Simulation summary

With HSE06, we obtain for CdSc2SiO6 in R3 a calculated smallest direct gap of 5.421 eV. Calculations on rhombohedral LaGaO3 in R-3c (external pressure of 1.5 GPa) with HSE06 yield a calculated smallest direct gap of 5.718 eV. In experiments on LaGaO3 (Pnma) at ambient pressure, the band gap is 4.4 eV. With LDA, we obtain for Ga3AlBAs5 in R3m (on the lattice of Ga3AlBP5) a calculated smallest direct gap of 0.348 eV. With GW (G0W0@r2SCAN), we obtain for BeZnHg3Te5 in Pm (-1% (001) biaxial strain) a calculated smallest direct gap of 0.738 eV. Calculations on LiNbO3-type ZnSnO3 in R3c (+1.5% biaxial strain in the (11-20) plane) with PBE0 yield a calculated smallest direct gap of 3.647 eV. Measurements on unstrained ZnSnO3 (R3c) find a band gap of 3.4 eV. With HSE06, we obtain for Au2CdGeS4 in Pmn21 (on the lattice of Ag2CdGeS4) a calculated smallest direct gap of 2.282 eV and a median energy of the optical transitions of 5.944 eV. Calculations on Rb2Al2Se3S in P1 (external pressure of 1 GPa) with r²SCAN yield a calculated smallest direct gap of 3.529 eV. Calculations on InScN2 in P-3m1 with HISS yield a calculated smallest direct gap of 2.754 eV and a hole mass (harmonic mean over directions) of 0.911 m_e. Calculations on BaMgAg2Ta2O8 in P-3 with B1WC yield a calculated smallest direct gap of 3.964 eV. Calculations on ScGaN2 in P-3m1 (cell parameters taken from InGaN2) with HSE06 yield a calculated smallest direct gap of 2.014 eV and a median energy of the optical transitions of 6.431 eV. With M06, we obtain for Ga8P7Sb in I-42m a calculated smallest direct gap of 2.288 eV. Calculations on Cs2BaPb2Te4 in C2/m with HSE06 yield a calculated smallest direct gap of 1.423 eV.